DFT results

GGA-PBEsol gives MgCd2Zn3O6 in R3 an atomic volume of 13 Å^3/atom. SevenNet-l3i5 (machine-learned potential) gives Cd2PbO4 in I4/mmm, tetragonal an atomic volume of 15 Å^3/atom. GGA-PBEsol gives GaSbSTe2 in Imm2, orthorhombic an atomic volume of 26 Å^3/atom. PBE+D3(BJ) predicts that Mg4SnSiO8 in F-43m has an atomic volume of 10 Å^3/atom. PET-OMat-S (machine-learned potential) gives CoIrNi6Ge4Si4 in Pm an atomic volume of 13 Å^3/atom. GGA-PBEsol predicts that rutile WO2 has an atomic volume of 11 Å^3/atom. Measurements on WO2 (P21/c) find a volume of 11.09 Å³/atom (diffraction). MACE-MPA-0 (machine-learned potential) gives BaAl2B2O7 in R32 an atomic volume of 15 Å^3/atom. GGA-PBEsol predicts that Cs4PF in Pmn21 has an atomic volume of 44 Å^3/atom. GGA-PBE gives LiZn3 in P63/mmc, hexagonal an atomic volume of 14 Å^3/atom. GGA-PBE gives Zr4H7O in P-43m, cubic an atomic volume of 10 Å^3/atom. PET-MAD-S 1.6+D3(BJ) (machine-learned potential) gives In2GaAs3 in Imm2, orthorhombic an atomic volume of 26 Å^3/atom. GGA-PBEsol predicts that anatase-type IrO2 has an atomic volume of 12 Å^3/atom. In the lab, IrO2 (P42/mnm) shows a volume of 10.68 Å³/atom (diffraction). GGA-PBEsol predicts that CoPtAl2 in Pmc21, orthorhombic has an atomic volume of 14 Å^3/atom. EAM (force field) gives AgPb in Pm-3m, cubic an atomic volume of 23 Å^3/atom. PBE+D3 predicts that gamma-InSe in R3m, rhombohedral has an atomic volume of 30 Å^3/atom. PBE+D3(BJ) gives MoReS4 in Pm, monoclinic an atomic volume of 17 Å^3/atom. GGA-PBEsol gives tetragonal ZrO2 an atomic volume of 11 Å^3/atom. Experimentally, it has a volume of 11.16 Å³/atom (diffraction). GGA-PBEsol gives NiFe in P-6m2, hexagonal an atomic volume of 11 Å^3/atom. When NiFe (P4/mmm) is measured, the volume is 11.49 Å³/atom (diffraction). Stillinger-Weber (force field) predicts that CdHgS2 in P3m1, trigonal has an atomic volume of 25 Å^3/atom. GGA-PBEsol predicts that Ga2PAs in P3m1, trigonal has an atomic volume of 21 Å^3/atom. SevenNet-0 (machine-learned potential) gives L12 LaPb3 in Pm-3m, cubic an atomic volume of 31 Å^3/atom. Experimentally, it has a volume of 29.52 Å³/atom (diffraction). LDA predicts that CrBr3 in R-3, rhombohedral has an atomic volume of 24 Å^3/atom. As measured, it has a volume of 25.74 Å³/atom (diffraction). GGA-PBEsol predicts that scheelite SrWO4 has an atomic volume of 14 Å^3/atom. r²SCAN predicts that wurtzite AlSb in P63mc has an atomic volume of 30 Å^3/atom. When AlSb (F-43m) is measured, the volume is 28.86 Å³/atom (diffraction). LDA gives LaMgSi in I41md, tetragonal an atomic volume of 24 Å^3/atom. GGA-PBE gives Al6As5P in Cm, monoclinic an atomic volume of 23 Å^3/atom. CHGNet 0.3.0 (machine-learned potential) gives face-centered tetragonal In an atomic volume of 28 Å^3/atom. As measured, it has a volume of 25.49 Å³/atom (diffraction). PET-OMAD-S (machine-learned potential) predicts that Y2ScAl2In3N8 in Cmm2, orthorhombic has an atomic volume of 12 Å^3/atom. MACE-MPA-0 (machine-learned potential) predicts that wurtzite BP has an atomic volume of 12 Å^3/atom. Measurements on BP (F-43m) find a volume of 11.77 Å³/atom (diffraction). GGA-PBE predicts that CdZn2S3 in I-4m2, tetragonal has an atomic volume of 22 Å^3/atom. PBE+D3(BJ) gives BiSbTe3 in R3m, rhombohedral an atomic volume of 32 Å^3/atom. PW91 predicts that Ga2PSb in Pmc21, orthorhombic has an atomic volume of 25 Å^3/atom.